DFT results

Cs2O (space group Pnma)
functional: HSE06
calculated E_gap: 2.0 eV
experiment: Cs2O (R-3m): band gap = 2.0 eV (n-type)

Th2SbN2 (space group Cmce)
functional: PBE
calculated E_gap: 0.3 eV

Ta2WC (space group P63/mmc)
functional: PBE
calculated E_gap: 0.0 eV

Mg2TiO4 (space group P4122)
functional: DD-r2SCANH
calculated E_gap: 6.5 eV

ordered InBr0.5Cl0.5 (space group Amm2)
functional: DD-RSH-CAM with spin-orbit coupling
calculated E_gap: 1.4 eV

ordered IrSeBr0.5Cl0.5 (space group Pmm2)
functional: HSE06
calculated E_gap: 0.7 eV

LiFe2Cl5 (space group I41/amd)
functional: r2SCAN+U+rVV10
calculated E_gap: 3.1 eV

InO(OH) (space group Pmn21)
functional: HSE06
calculated E_gap: 3.5 eV
experiment: optical gap = 3.7 eV (at an unstated temperature, by diffuse reflectance, on a powder)

BaCuVSe4 (space group I-4)
functional: DD-r2SCANH with spin-orbit coupling
calculated E_gap: 1.7 eV

Rb2GeBr5Cl (space group I4mm)
functional: HSE06+D3
calculated E_gap: 1.8 eV

Nb2P5 (space group P21/m)
functional: r2SCAN
calculated E_gap: 0.0 eV
experiment: Nb2P5 (Pnma): band gap = 0 eV (a metal, no gap)

TiO2 (space group C2/m)
functional: HSE06
calculated E_gap: 4.0 eV
experiment: TiO2 (phase not stated): band gap = 3.0 eV (bulk)